- TaNbMo2Al12 (space group Pmmm, no. 47), -3.6% uniaxial strain parallel to [100]: MACE-MPA-0 (machine-learned potential) volume 14.9 Å³/atom
- FeCo2Ga (space group Cmmm, no. 65): SevenNet-0 (machine-learned potential) lowest optical phonon at the zone centre (negative if imaginary) 114.5 cm⁻¹
- Y3CF5 (space group P-62m, no. 189), pressure: 4 GPa: r²SCAN calculated band gap 1.35 eV
- beta-Cu2P2O7, ε_biax = +0.5% in the (100) plane: PBEsol (remark: not the ground state) density of states within about 0.4 eV of the Fermi level 0.182 states/eV per atom, spin polarisation near the Fermi level -17.25 %, largest spin moment on one atom 0.596 μB, energy relative to the unstrained cell 0.185 meV/atom, mean in-plane stress, positive in tension 0.893 GPa
- Y2Co2O3S3 (space group P-4m2, no. 115): rSCAN calculated band gap 0.00 eV
- RuCo3Si4 (space group R3, no. 146): PBE lattice constant a 6.382 Å, lattice constant c 7.871 Å, density 7.002 g/cm³, mean distance to the nearest neighbour 2.324 Å, shortest distance from Ru to its first shell of neighbours 2.381 Å, longest distance from Ru to its first shell of neighbours 2.814 Å
- VGe3 (space group Pm-3n, no. 223): MACE-MPA-0 (machine-learned potential) volume 15.5 Å³/atom
- anatase-type ZrO2 (space group I41/amd): optB88-vdW (remark: doubtful: it includes the strain energy of another functional's geometry) formation energy -3.74 eV/atom; vs expt.: ZrO2 (monoclinic, P21/c): formation enthalpy = -258.1 kcal/mol
- BAlAs2 (space group Pmn21, no. 31): r²SCAN calculated smallest direct gap 0.819 eV
- Sc2GeSb2Se7 (space group P-3m1, no. 164), ε_biax = +1.5% in the (0001) plane: rev-vdW-DF2 (remark: doubtful) hole mass (harmonic mean over directions) 0.771 m_e
- Cd2Ta2O7 (space group Fd-3m, no. 227), +3% uniaxial strain parallel to [110]: HSE06@PBE calculated band gap 3.53 eV; vs expt.: unstrained Cd2Ta2O7 (Fd-3m): band gap = 3.35 eV
- ZrZn3 (space group Pm-3m, no. 221): PBE density of states within about 0.2 eV of the Fermi level 0.678 states/eV per atom, mean Fermi velocity 4.245 10⁵ m/s, shear modulus (Hill average) 45.71 GPa, Young's modulus (Hill average) 118.3 GPa, elastic constant C11 127.7 GPa, elastic constant C12 79.49 GPa
- InNbO2S2 (space group P21, no. 4): PBEsol shortest distance from S to its first shell of neighbours 2.552 Å, longest distance from S to its first shell of neighbours 3.182 Å
- SiGe7 (space group Pmm2), -1% biaxial strain in the (100) plane: PBE longest distance from Ge to its first shell of neighbours 2.482 Å, strain normal to the (100) plane 0.293 %
- InAl3As4 (space group R3m, no. 160): PBE volume 25.0 Å³/atom
- Ge4N4OS (space group Cm, no. 8), ε_biax = -2% in the (001) plane: LDA longest distance from N to its first shell of neighbours 1.853 Å, strain normal to the (001) plane 0.467 %
- AuAg2In (space group P3m1, no. 156): PET-OMat-S (machine-learned potential) bulk modulus 68 GPa
- MoSeTe (space group P-6m2), +1.5% shear strain between [11-20] and [0001]: rVV10 energy relative to the unstrained cell 0.254 meV/atom, shear stress 0.223 GPa
- wurtzite GaAs: r²SCAN volume 22.9 Å³/atom; vs expt.: GaAs (F-43m): volume = 22.59 Å³/atom (diffraction)
- Mg2CoSi2O7 (space group P-421m): PBE+U net magnetic moment 0.00 μB/atom
- AlZn (space group P-6m2): PET-MAD-S 1.6 (machine-learned potential) formation energy 0.07 eV/atom
- AuGaS2 (space group P4/nmm), on the lattice of AuGaSe2: PBE (remark: doubtful) density of states within about 0.2 eV of the Fermi level 0.271 states/eV per atom
- LiInS2 (space group P3m1, no. 156): HSE03 calculated smallest direct gap 1.532 eV; vs expt.: LiInS2 (orthorhombic, Pna21): band gap = 3.57 eV
- PbAl2HfO6 (space group P-3m1, no. 164): WC calculated smallest direct gap 1.739 eV
- HgZnGa4S8 (space group C2, no. 5), pressure: 3 GPa: PBE hole mass (harmonic mean over directions) 0.435 m_e
- Al3BN4 (space group P3m1), at 4 GPa: PET-OMat-S (machine-learned potential) volume 9.4 Å³/atom
- MnS (space group R-3m, no. 166): PBE volume 16.9 Å³/atom; vs expt.: MnS (F-43m): volume = 21.95 Å³/atom (diffraction)
- AgAuBr2 (space group R-3m, no. 166): PET-OMat-S (machine-learned potential) volume 24.6 Å³/atom
- Re2S3Se (space group P-3m1, no. 164): PBE+D3(BJ) density of states within about 0.4 eV of the Fermi level 0.737 states/eV per atom
- Nb4Se3 (space group R-3m, no. 166): SCAN (remark: doubtful: it includes the strain energy of another functional's geometry) formation energy -0.26 eV/atom
- CdHg3S3Te (space group Pmm2, no. 25): rev-vdW-DF2 volume 23.3 Å³/atom
- tetragonal PbTiO3 (space group P4mm, no. 99), -0.8% uniaxial strain parallel to [001]: PBE mean transverse strain 0.151 %